Computed values

r²SCAN0 run on matlockite-type SrClF (P4/nmm) finished: bulk modulus = 56 GPa [experimental value: bulk modulus 61 GPa]
B3LYP run on cubic perovskite BaZrO3 finished: bulk modulus = 156 GPa
DFT-LDA run on hexagonal ReB2 (P63/mmc) finished: bulk modulus = 369 GPa [experimental value: bulk modulus 334 GPa]
r²SCAN+D4 run on Mn2Al3Si3O11(OH)3 (#11) finished: bulk modulus = 148 GPa
RPA run on LiF, geometry: r2SCAN finished: bulk modulus = 78 GPa [experimental value: bulk modulus 67.1 GPa (rocksalt, 293 K)]
BLYP, Reuss's bound, as under hydrostatic pressure run on CeRhAs (Pnma) finished: bulk modulus = 78 GPa [experimental value: bulk modulus 70 GPa (250 K, synchrotron powder XRD in a diamond anvil cell to 2.5 GPa)]
r²SCAN+D4 run on Th3P4-type Hf3N4 finished: bulk modulus = 223 GPa [experimental value: bulk modulus 227 GPa (cubic (c-Hf3N4))]
revTPSS run on beta-K2SO4 finished: bulk modulus = 26 GPa